Compound  Space group  Case  Theory  Remark  Volume [Å^3/atom]  experimental value
TiMo5Ir2  P-4m2  -  r²SCAN  -  15.4  -
C22H8S6  P-1  -  HSE06+D3  -  12.5  volume = 12.17 Å³/atom (298 K, diffraction)
CdAlCl5  Immm  -  GGA-PBEsol  -  24.4  -
Hf2CoNiSi2Ge2  P1  P1 ordering, 38% unlike pairs  GGA-PBEsol  -  14.3  -
NbV5  Cmmm  -0.5% biaxial strain in the (001) plane  HSE  -  13.9  -
SnGe12C3  Pm  -  GFN1-xTB (tight binding)  -  20.1  -
CrFe2Rh  I-4m2  -  GGA-PBEsol  doubtful  11.9  -
tetragonal CHN  -  -  vdW-DF-cx  -  13.5  -
HfSe2  Pnma  -  GGA-PBEsol  -  20.0  -
Rh5NiCu4  P3m1  -  HSEsol  -  12.4  -
TiNiAgAl  F-43m  -  HSE  -  14.4  -
KHgTlCl6  P312  -  HSE  -  31.4  -
Ta5C6  Cmmm  -  GGA-PBEsol  doubtful: the cells may differ in a second way, such as a distortion that only some of them made, so their differences needn't come from the stated change  11.6  -
La3Rh2ZnGa2  Cm  -  GGA-PBEsol  -  22.2  -
PrAgAl3  I4mm  -0.75% (100) biaxial strain  GGA-PBEsol  -  19.9  -
Ta6FeP2  P-62m  -  HSE  -  15.5  -
B2 NiTi  -  P = 8 GPa  r²SCAN  -  12.8  NiTi (P21/m) at ambient pressure: volume = 13.69 Å³/atom (diffraction)
CoPtCu5  R3m  -  SevenNet-l3i5 (machine-learned potential)  -  12.6  -
K3AuSn4  Pmmn  P = 2 GPa  PET-OMat-S (machine-learned potential)  -  33.6  -
Au3Pd  I4/mmm  -  GGA-PBEsol  -  16.3  -
CoAu4Ni2Cu  P4mm  -  optPBE-vdW  -  14.8  -
Ga5N2PAs2  R3m  -  GGA-PBEsol  -  17.4  -
AgBi3S5  C2/m  -1.5% (100) biaxial strain  GGA-PBEsol  -  23.7  unstrained AgBi3S5 (C2/m): volume = 24.56 Å³/atom (293 K, diffraction)
Mo3Pt5  Pbam  -  r²SCAN  -  15.2  -